Q: What does r²SCAN give for TiCr3B8 (R3m, No. 160)?
A: The V/N is 8 Å³/atom.

Q: What does r²SCAN give for Ca2Au2O3 (Pmm2)?
A: The V/N is 15 Å³/atom.

Task: estimate the r2SCAN+rVV10 result for Cu2RuS3 (Pca21, No. 29).
Answer: V/N 14 Å³/atom

Q: What does r²SCAN give for Y2Si5 (Pmmn, No. 59)?
A: The V/N is 20 Å³/atom.

Q: What does r2SCAN+rVV10 give for CaGeBi2 (I-42d)?
A: The V/N is 33 Å³/atom.

Q: What does r²SCAN give for CaTiNb2N5 (Cmcm, No. 63)?
A: The V/N is 11 Å³/atom.

Q: What does r2SCAN+rVV10 give for TiCoNi2Sb4 (P4/mmm, No. 123)?
A: The V/N is 21 Å³/atom.

Task: estimate the r²SCAN result for MnPdZn (P4/mmm, No. 123).
Answer: V/N 14 Å³/atom

Task: estimate the r²SCAN result for Fe3Ga5O12 (P-3m1).
Answer: V/N 10 Å³/atom

Q: What does GGA-PBEsol give for NbMn4Al8 (I4/mmm, No. 139)?
A: The V/N is 14 Å³/atom.

Q: What does r2SCAN+rVV10 give for ScGe3As5 (P3m1, No. 156)?
A: The V/N is 23 Å³/atom.

Q: What does r²SCAN give for Hf3Se (Cmcm, No. 63)?
A: The V/N is 20 Å³/atom.

Q: What does r²SCAN give for Ca3Co5AlSi6 (Pmm2, No. 25)?
A: The V/N is 15 Å³/atom.

Task: estimate the r²SCAN result for PrH3 (C2/m, No. 12).
Answer: V/N 10 Å³/atom

Q: What does r2SCAN+rVV10 give for Hf3P4 (P4/mmm)?
A: The V/N is 18 Å³/atom.

Task: estimate the r²SCAN result for CaAl2HfO6 (P21/m, No. 11).
Answer: V/N 10 Å³/atom

Q: What does r²SCAN give for BaCrS2 (P4/nmm)?
A: The V/N is 24 Å³/atom.

Q: What does r2SCAN+rVV10 give for ZnTiSb2O6 (P1, No. 1)?
A: The V/N is 13 Å³/atom.

Task: estimate the r2SCAN+rVV10 result for Na3Cd4SbS8 (P-43m, No. 215).
Answer: V/N 29 Å³/atom

Task: estimate the r²SCAN result for YTi3Mo2Fe12 (P-62m, No. 189).
Answer: V/N 14 Å³/atom

Q: What does r2SCAN+U give for CuMgV2O6 (P1, No. 1)?
A: The V/N is 10 Å³/atom.

Q: What does r²SCAN give for hcp Fe (P63/mmc)?
A: The V/N is 12 Å³/atom.
Experiment gives Fe (Im-3m) a volume of 11.77 Å³/atom (300 K, diffraction).

Q: What does r2SCAN+U give for YNi2F7 (P21/c)?
A: The V/N is 12 Å³/atom.

Q: What does r²SCAN give for AgInCr4Se8 (F-43m)?
A: The V/N is 22 Å³/atom.